Benchmark for Ca5Sb3 (P63/mcm)

Lattice constant c
- calculated, r²SCAN: 6.985 Å
- expt.: 7.025 Å (diffraction structure determination)

Volume
- calculated, r²SCAN+rVV10: 30.5 Å³/atom
- calculated, r²SCAN: 30.96 Å³/atom
- calculated, GGA-PBEsol: 29.78 Å³/atom
- calculated, GGA-PBE: 31.13 Å³/atom
- expt.: 31.02 Å³/atom (diffraction)

Lattice constant a
- calculated, r²SCAN: 9.056 Å
- expt.: 9.031 Å (diffraction)